According to PET-MAD-S 1.6 (machine-learned potential), Sn2Si6C7Ge in P3m1 ((0001)-plane biaxial strain: +0.8%) has a V/N of 13 Å3/atom.
At the DFT (PBE) level, PtNi3SiGe3 in Pm shows a V/N of 14 Å3/atom.
According to r2SCAN meta-GGA, ZnSiO3 (zinc metasilicate) in Ibam (uniaxial [100] strain of +1.5%) has a V/N of 14 Å3/atom. Measurements on unstrained ZnSiO3 (C2/c) find a volume of 11.05 Å³/atom (diffraction).
At the rigid-ion Morse (force field) level, Si2GeO6 in C2 ((001)-plane biaxial strain: +1.2%) shows a V/N of 14 Å3/atom.
At the PET-MAD-S 1.6 (machine-learned potential) level, In2Ga3AlN6 in P3m1 ((11-20)-plane biaxial strain: +1.6%) shows a V/N of 13 Å3/atom.
At the DFT (PBE) level, Si2N2O in Cmc21 (-1.5% biaxial strain in the (010) plane) shows a V/N of 12 Å3/atom. In experiments on unstrained Si2N2O (Cmc21), the volume is 11.76 Å³/atom (diffraction).
At the DFT (PBE) level, cubic cesium lead bromide (external pressure of 1 GPa) shows a V/N of 41 Å3/atom. As measured, CsPbBr3 (Pm-3m) at ambient pressure has a volume of 40.45 Å³/atom (diffraction).
According to SevenNet-0 (machine-learned potential), Ta2AsP in P-6m2 (uniaxial [11-20] strain of +1%) has a V/N of 17 Å3/atom.
At the PBE+D3(BJ) level, SnCdO2 in P4mm (at 3 GPa) shows a V/N of 16 Å3/atom.
At the SevenNet-l3i5 (machine-learned potential) level, FeCoPtNi in Pmmm shows a V/N of 12 Å3/atom.
At the MACE-MPA-0+D3(BJ) (machine-learned potential) level, Hf4ZrSe10 in P-3m1 shows a V/N of 24 Å3/atom.
At the DFT (PBEsol) level, LaTiPb in P63/mmc shows a V/N of 24 Å3/atom.
At the MACE-MPA-0+D3(BJ) (machine-learned potential) level, BiScSTe2 in R3m shows a V/N of 28 Å3/atom.
At the DFT (PBEsol) level, Cd2AsCl in P3m1 shows a V/N of 28 Å3/atom.
According to SevenNet-l3i5 (machine-learned potential), orthorhombic nickel monosilicide in Pnma (external pressure of 3 GPa) has a V/N of 12 Å3/atom. In experiments on NiSi (Pnma) at ambient pressure, the volume is 12.15 Å³/atom (diffraction).
According to MACE-MPA-0 (machine-learned potential), CdCoO2 in R-3m ((11-20)-plane biaxial strain: -3.6%) has a V/N of 11 Å3/atom.
At the PBE+D3(BJ) level, ScBP2 in P-3m1 (uniaxial [0001] strain of -0.75%) shows a V/N of 14 Å3/atom.
At the DFT (PBE) level, L11 PtCo shows a V/N of 14 Å3/atom. Measurements on PtCo (P4/mmm) find a volume of 13.34 Å³/atom (diffraction).
At the DFT (PBEsol) level, Sn3Ge7 in R3m shows a V/N of 26 Å3/atom.
According to r2SCAN meta-GGA, Ge4Si in R-3m has a V/N of 22 Å3/atom.
According to DFT (PBE), Bi2FeAlO6 in R3 (remark: not the ground state) has a V/N of 12 Å3/atom.
At the DFT (PBEsol) level, MgCdHg2S4 in Pmm2 shows a V/N of 25 Å3/atom.
At the DFT (PBEsol) level, PbMoCSn in Pmm2 shows a V/N of 21 Å3/atom.
At the DFT-LDA level, CuHgSBr in Pmma ((100)-plane biaxial strain: +1%) shows a V/N of 22 Å3/atom. Experimentally, unstrained CuHgSBr (Pmma) has a volume of 23.77 Å³/atom (diffraction).
At the RPBE level, HgZnSe2 in P3m1 shows a V/N of 28 Å3/atom.
At the DFT (PBE) level, Zr2Nb3C2N3 in I4mm ((100)-plane biaxial strain: +3%) shows a V/N of 12 Å3/atom.
At the SevenNet-l3i5 (machine-learned potential) level, Ta2Nb4S15 in Cm shows a V/N of 23 Å3/atom.
According to MACE-MPA-0 (machine-learned potential), ZrMoO5 in Pm has a V/N of 15 Å3/atom.
According to r2SCAN meta-GGA, Pb2Sn4SSe5 in Cm (uniaxial [001] strain of -0.5%) has a V/N of 28 Å3/atom.
According to DFT-LDA, δ1-molybdenum mononitride has a V/N of 10 Å3/atom. In experiments on MoN (P63mc), the volume is 10.01 Å³/atom (diffraction).
At the DFT (PBE) level, Ta2VSi6 in C222 ((001)-plane biaxial strain: +3%) shows a V/N of 15 Å3/atom.
According to PW91, rhombohedral germanium telluride has a V/N of 28 Å3/atom. Experiment gives GeTe (Fm-3m) a volume of 27.16 Å³/atom (diffraction).